Calculated properties

(110) zinc-blende AlN surface, film 4.7 angstroms in thickness by r2SCAN+D3(BJ) -> calculated band-gap energy 2.1 eV; vs measured: bulk AlN (zincblende, F-43m): band gap 5.34 eV
Zn3S2Se [R3m, rhombohedral] by HSEsol -> calculated band-gap energy 2.7 eV
Si3N4, (0001) film, thickness of about 7 Å, with substitution of the outermost N by P by HSE06@PBE -> calculated band-gap energy 2.8 eV
(11-20) MgCdZnO3 surface [P3m1, trigonal], film 9.4 angstroms in thickness by HSE06@PBE -> calculated band-gap energy 2.2 eV
(10-10) Nb2AlC MAX phase surface, film 5.4 angstroms in thickness by GGA-PBE -> calculated band-gap energy 0.0 eV; vs measured: bulk Nb2AlC (P63/mmc): band gap 0 eV (a metal, no gap)
As2Te3 [C2/m, monoclinic], sheet, thickness of 3 layers by HSE06@PBE -> calculated band-gap energy 0.9 eV; vs measured: bulk As2Te3 (C2/m): band gap 1.0 eV (298 K)
BiSbSe3 [R3m, rhombohedral], sheet, 1-layer by HSE -> calculated band-gap energy 1.2 eV
AlInN2 [Pmc21, orthorhombic] by r2SCAN+D3(BJ) -> calculated band-gap energy 1.8 eV; vs measured: Al0.5In0.5N (alloy, wurtzite, P63mc): optical gap 2.56 eV (film, sputtered on sapphire, degenerate n-type 10^20-10^21 cm-3, Burstein-Moss shifted)